r²SCAN run on Zr2WMo (P4mm) finished: volume = 19.1 Å³/atom
GFN1-xTB (tight binding) run on α-titanium finished: volume = 18.2 Å³/atom [observed: volume = 17.66 Å³/atom (diffraction)]
vdW-DF-C09 run on trigonal barium silicide (P-3m1, #164), ε_[11-20] = +0.8%, uniaxial finished: volume = 25.2 Å³/atom [observed: unstrained BaSi2 (P-3m1): volume = 25.20 Å³/atom (diffraction)]
LDA run on FeIr2Rh (I-4m2) finished: volume = 12.9 Å³/atom
PBEsol run on rhombohedral rhenium triboride (R-3m, #166), (0001) in-plane biaxial strain of +3% finished: volume = 9.3 Å³/atom
PBEsol run on tetragonal BaTa4C6 (P4/mmm, #123), ε_[110] = +1%, uniaxial finished: volume = 14.8 Å³/atom
r2SCAN+rVV10 run on monoclinic WNb3S7Te (Pm, #6), (001) in-plane biaxial strain of -1.2% finished: volume = 19.9 Å³/atom
HSEsol run on L12 FePd3 (Pm-3m) finished: volume = 14.0 Å³/atom
r2SCAN+D3(BJ) run on monoclinic magnesium metagermanate (P2_1/m, #11), ε_[010] = -1.5%, uniaxial finished: volume = 11.7 Å³/atom [observed: unstrained MgGeO3 (C2/c): volume = 10.88 Å³/atom (293 K, diffraction)]
MACE-MPA-0 (machine-learned potential) run on monoclinic CsY5S8 (C2/m, #12) finished: volume = 27.9 Å³/atom
PBEsol run on CuHg2GaSe4 (Aem2) finished: volume = 25.1 Å³/atom
r²SCAN run on CuAgCdGeSe2Te2 (P1), -2% uniaxial strain along [010] finished: volume = 27.3 Å³/atom